According to r2SCAN meta-GGA, Li3Y5W2B20 [Cmmm] has a volume of 10.4 Å³ per atom. At the r2SCAN meta-GGA level, InVO4 (indium vanadate) [I-4] shows a volume of 22.8 Å³ per atom. Experimentally, InVO4 (Cmcm) has a volume of 13.53 Å³/atom (diffraction).